According to Stillinger-Weber (force field), HgZn$_{4}$Te$_{3}$S$_{2}$ (P1) has an average volume per atom of 25.8 Å³/atom.
According to r²SCAN, YScP (I4/mmm) has an average volume per atom of 21.0 Å³/atom.
According to PET-OMAD-S (machine-learned potential), Hf2CdC (R3m) has an average volume per atom of 17.2 Å³/atom.
According to WC, MgLaZn2In (I-4m2) has an average volume per atom of 21.8 Å³/atom.
According to r²SCAN, Sr2AlO3H (I4mm) (at 6 GPa) has an average volume per atom of 12.3 Å³/atom.
At the r²SCAN level, selenium trioxide (Pnna) shows an average volume per atom of 10.4 Å³/atom. As measured, SeO3 (P-421c) has a volume of 15.32 Å³/atom (diffraction).
According to Stillinger-Weber (force field), CdZn$_{2}$Te$_{3}$ (P31m) has an average volume per atom of 30.1 Å³/atom.
At the GGA-PBEsol level, TiIr$_{5}$ (Cmmm) shows an average volume per atom of 14.1 Å³/atom.
According to LDA, ZnGa$_{2}$SiN$_{4}$ (Pmm2) has an average volume per atom of 10.7 Å³/atom.
At the GGA-PBEsol level, GaAl$_{3}$BAs$_{5}$ (R3m) shows an average volume per atom of 21.0 Å³/atom.
According to PET-OMat-S+D3(BJ) (machine-learned potential), Sc$_{2}$CS (I$\bar{4}$2d) has an average volume per atom of 16.7 Å³/atom.
According to r²SCAN, TaNbBi$_{2}$O$_{10}$ (Amm2) has an average volume per atom of 18.1 Å³/atom.